Calculated properties

AlInGa4P4As2 [Cm, monoclinic], +2% biaxial strain in the (100) plane by r2SCAN → hole mass (harmonic mean over directions) 0.219 m_e
CSi3O8 [P3] by PBE → hole mass (harmonic mean over directions) 1.791 m_e
alpha-CsPbBr3, +1.5% biaxial strain in the (001) plane by PBEsol → hole mass (harmonic mean over directions) 0.126 m_e; vs experimental value: unstrained CsPbBr3 (Pnma): hole mass 0.26 m_e (angle-resolved photoelectron spectroscopy)
In2GaP3 [I-4m2] by PBEsol → hole mass (harmonic mean over directions) 0.144 m_e
Ge3Si3N8 [Pm], -0.8% biaxial strain in the (010) plane by r2SCAN → hole mass (harmonic mean over directions) 1.211 m_e
cubic SrSnO3 [Pm-3m], at 4 GPa by LDA (remark: doubtful) → hole mass (harmonic mean over directions) 0.973 m_e
YSc2AlN4 [I4/mmm, tetragonal], +3% uniaxial strain along [100], other dimensions held by LAK → hole mass (harmonic mean over directions) 0.403 m_e
Ge5SiN8 [R-3m, rhombohedral], +3% biaxial strain in the (0001) plane, other dimensions held by PBE → hole mass (harmonic mean over directions) 0.788 m_e, mean in-plane stress, positive in tension 15.07 GPa
perovskite BaSnO3, -0.5% uniaxial strain along [001] by revPBE (remark: doubtful) → hole mass (harmonic mean over directions) 1.038 m_e
Sn2GeSi7 [Cm, monoclinic], +2% biaxial strain in the (010) plane, other dimensions held by GLLB-SC → hole mass (harmonic mean over directions) 0.163 m_e
SnSi5C6 [C2, monoclinic] by PBE → hole mass (harmonic mean over directions) 0.529 m_e
GeSi11 [C2, monoclinic], +1.5% shear strain between [100] and [010] by PBEsol → hole mass (harmonic mean over directions) 0.207 m_e
HfTiO4 [P-3m1, trigonal], on the lattice of HfSiO4 by PBE → hole mass (harmonic mean over directions) 1.387 m_e
HgSO4 [F-43m, cubic] by PBEsol+U (remark: doubtful) → hole mass (harmonic mean over directions) 5.958 m_e
ScTaO4 [P-4m2, tetragonal] by PBE → hole mass (harmonic mean over directions) 1.245 m_e
orthorhombic Na2CrO4 by r2SCAN (remark: doubtful) → hole mass (harmonic mean over directions) 3.305 m_e